Within hybrid DFT (HSE06), the cesium bismuth oxide CsBiO<sub>2</sub> (C2/c) is found to have a computed E<sub>g</sub> of 3.32 eV.

4H-cadmium(II) bromide was studied in DD-r²SCANH with spin-orbit coupling, where its computed E<sub>g</sub> equals 5.04 eV. In the lab, CdBr2 (R-3m) shows a band gap of 4.5 eV.

Na4Ti4SnO12 (P3) was studied in DFT (r2SCAN), where its computed E<sub>g</sub> equals 3.13 eV.

Within HSE06 with spin-orbit coupling, Rb2 S4 Te1 (C2/m) is found to have a computed E<sub>g</sub> of 2.31 eV.

CsNa2MgP (P4/nmm) was studied in r²SCAN+rVV10, where its computed E<sub>g</sub> equals 0.00 eV.

Within an optimally tuned hybrid with spin-orbit coupling, Li2 Lu1 S4 Sb1 (C2) is found to have a computed E<sub>g</sub> of 1.19 eV.

Within r²SCAN+U, Na2 O8 P2 V1 (P4bm) is found to have a computed E<sub>g</sub> of 2.66 eV.

Within hybrid DFT (HSE06), ZnIn<sub>2</sub>S<sub>4</sub> (indium zinc sulfide) (R3m) is found to have a computed E<sub>g</sub> of 1.08 eV. Experiment gives ZnIn2S4 (phase not stated) an optical gap of 2.43 eV (powder, direct, hydrothermal microspheres, UV-Vis DRS Tauc plot).

Ge1 Rb2 Se4 Sr1 (P2<sub>1</sub>2<sub>1</sub>2) was studied in hybrid DFT (HSE06), where its computed E<sub>g</sub> equals 2.70 eV.

Ag2Hg7P8Br6 (C2/m) was studied in DFT (r2SCAN), where its computed E<sub>g</sub> equals 1.01 eV.

Within DD-r²SCANH with spin-orbit coupling, Zn2SbI (I-42d) is found to have a computed E<sub>g</sub> of 2.16 eV.

Tl2Au2ThTe4 (C2/m) was studied in r²SCAN+rVV10, where its computed E<sub>g</sub> equals 0.62 eV.

BaHg<sub>2</sub>Tl<sub>6</sub> intermetallic (P4/mmm) was studied in r²SCAN+rVV10, where its computed E<sub>g</sub> equals 0.00 eV.

Within hybrid DFT (HSE06), H8 K1 N3 (C222<sub>1</sub>) is found to have a computed E<sub>g</sub> of 4.01 eV.

Ca3 H2 O4 (P6<sub>3</sub>mc) (start: r²SCAN) was studied in GW (G0W0 from r²SCAN), where its computed E<sub>g</sub> equals 6.88 eV.

Within hybrid DFT (HSE06), alpha-disodium molybdate is found to have a computed E<sub>g</sub> of 5.98 eV. Experiment gives Na2MoO4 (Fd-3m) an optical gap of 4.57 eV (absorption edge from [F(R)hv]^2 plot, UV-Vis diffuse reflectance).

Within DFT (r2SCAN), Li<sub>2</sub>MgPt<sub>4</sub>Zn intermetallic (P-6m2) is found to have a computed E<sub>g</sub> of 0.00 eV.

RbGeCl<sub>3</sub> (rubidium germanium trichloride) (P2<sub>1</sub>/m) was studied in DFT (r2SCAN), where its computed E<sub>g</sub> equals 4.09 eV. In experiments on it, the optical gap is 3.9 eV (powder, UV-visible absorption edge).

the lithium zinc sulfide Li<sub>2</sub>ZnS<sub>2</sub> (P-4m2) was studied in hybrid DFT (HSE06), where its computed E<sub>g</sub> equals 3.86 eV.

the lithium copper zirconium sulfide LiCuZrS<sub>3</sub> (Cmc2<sub>1</sub>) was studied in DFT (r2SCAN), where its computed E<sub>g</sub> equals 0.82 eV.

the magnesium fluoride MgF<sub>6</sub> (I4/mmm) was studied in DFT (r2SCAN), where its computed E<sub>g</sub> equals 2.10 eV.

the sodium lutetium silicide NaLuSi (F-43m) was studied in GW (G0W0 from r²SCAN), where its computed E<sub>g</sub> equals 1.19 eV.

Within hybrid DFT (HSE06), Sr2YSbO6 (R-3) is found to have a computed E<sub>g</sub> of 5.73 eV.

I2 Mn1 Pb1 Te1 (P3m1) was studied in hybrid DFT (HSE06), where its computed E<sub>g</sub> equals 2.09 eV.